DFT results

1. MgZr4Cu (P4/mmm, No. 123): EAM (force field) lowest zone-centre optic mode frequency (negative when imaginary) 77.97 cm⁻¹
2. RbCN (Pmmn, No. 59): DFT (PBEsol) calculated bandgap 5.0 eV
3. 4H-ZnS (P63mc, No. 186), at 2.5 GPa: hybrid DFT (HSE06) calculated bandgap 3.4 eV [observed: ZnS (4H, P63mc) at ambient pressure: band gap 3.85 eV]
4. BeCu2GeSe4 (I-4, No. 82): hybrid DFT (HSE06) calculated bandgap 1.6 eV
5. WC-type RuB: DFT (PBEsol) bulk resistivity at room temperature 6 uOhm cm
6. Zn3Cd2In2S8 (F222, No. 22): PET-OMat-S+D3(BJ) (machine-learned potential) lowest zone-centre optic mode frequency (negative when imaginary) 39.88 cm⁻¹
7. La2Ge2Te (R-3m): hybrid DFT (HSE06) calculated bandgap 0.0 eV
8. Y2InCu3O6 (C2/m, No. 12), at 4 GPa: DFT (r2SCAN) unit cell dimension a 5.921 Å, cell parameter along the b axis 10.25 Å, cell parameter along the c axis 6.017 Å, density 5.579 g/cm3, average nearest-neighbor distance 1.909 Å, distance from oxygen to the closest atom in its first coordination shell 1.801 Å
9. CsRbSe (P42/mmc): hybrid DFT (HSE06) CBM effective mass 0.34 m_0
10. BeZn2STe2 (P63mc, No. 186): DFT (PBEsol) Debye temperature ΘD from the average sound velocity 281.3 K
11. Ti2S2SeTe (P3m1, No. 156): rev-vdW-DF2 volume 22 Å3/atom
12. Rb3CdH5 (I4/mcm, No. 140): hybrid DFT (HSE06) calculated bandgap 4.2 eV
13. Ag2GaAlO4 (Pmma, No. 51): hybrid DFT (HSE06) calculated bandgap 2.4 eV
14. Sr2SI2 (R-3m, No. 166): r²SCAN+D3(BJ) volume 37 Å3/atom
15. Ti8In (I4/mmm, No. 139): PET-OMat-S (machine-learned potential) elastic stiffness coefficient c44 66.16 GPa, Hill-averaged Poisson ratio 0.329, longitudinal acoustic velocity (polycrystalline average) 5.402 km/s, transverse elastic wave velocity in the polycrystal 2.729 km/s, Debye temperature ΘD from the average sound velocity 349.0 K
16. NiPd3Si8 (Pm-3m): DFT (r2SCAN) volume 15 Å3/atom
17. SrZrAs2O8 (C2/m, No. 12): MACE-MPA-0 (machine-learned potential) Debye temperature ΘD from the average sound velocity 376.0 K
18. A15 Mo3Pt (Pm-3n): r²SCAN+rVV10 (remark: doubtful: it includes the strain energy of another functional's geometry) formation energy from the elements -0.1 eV atom⁻¹
19. SrCaBi4O8 (Cm, No. 8): r²SCAN+D3(BJ) CBM effective mass 0.46 m_0
20. ZrV2S4Se2 (P-3m1, No. 164), -1.5% biaxial strain in the (0001) plane: rVV10 unit cell dimension a 3.455 Å, cell parameter along the c axis 17.75 Å, density 4.338 g/cm3, average nearest-neighbor distance 2.476 Å, distance from vanadium to the closest atom in its first coordination shell 2.385 Å, d_max from V to its first coordination shell 2.563 Å
21. columbite-type SnO2, +1.8% shear strain between [010] and [100]: DFT (PBEsol) (remark: without LO-TO splitting) highest Γ-point phonon frequency 714 cm⁻¹ [observed: unstrained SnO2 (rutile (cassiterite), P42/mnm): highest zone-centre phonon 773 cm⁻¹ (Raman)]
22. Cd4S3Se (R3m, No. 160): SCAN+rVV10 calculated Eg^dir 1.052 eV
23. KH2SI (Pmma, No. 51): DSH calculated Eg^dir 6.802 eV
24. InGa2BAsP3 (Cm, No. 8): DFT (PBEsol) longitudinal acoustic velocity (polycrystalline average) 5.651 km/s, transverse elastic wave velocity in the polycrystal 3.204 km/s, Debye temperature ΘD from the average sound velocity 393.9 K
25. ZrW2O8 (P-3m1): rVV10 (remark: doubtful: it relaxed to a cell whose proportions differ from the given one's by over 8%) elastic stiffness coefficient c11 85.62 GPa, elastic stiffness coefficient c12 105.3 GPa, elastic stiffness coefficient c13 25.85 GPa, elastic stiffness coefficient c33 12.14 GPa, maximum zone-centre vibrational frequency of the computational cell 1002 cm⁻¹
26. CdAlAsSe (R3m), -2% biaxial strain in the (0001) plane: DFT (PBEsol) calculated bandgap 1.0 eV
27. HfZr3Ge2N2 (P3m1, No. 156): vdW-DF-cx (remark: doubtful: it includes the strain energy of another functional's geometry) formation energy from the elements -1.4 eV atom⁻¹
28. Hf2ZnIn (P4/mmm, No. 123): DFT (r2SCAN) bulk resistivity at room temperature 42 uOhm cm
29. CaMgPd2Zn (I-4m2): DFT (r2SCAN) volume 19 Å3/atom
30. La3AlO (Pm-3m, No. 221): sX-LDA calculated bandgap 0.0 eV
31. Ruddlesden-Popper Sr3Fe2O6 (I4/mmm), +4.5% shear strain between [001] and [110]: HISS (remark: not the ground state) maximum local spin moment 4.068 μ_B
32. Cs3TeO3F3 (R3): hybrid DFT (HSE06) calculated bandgap 4.8 eV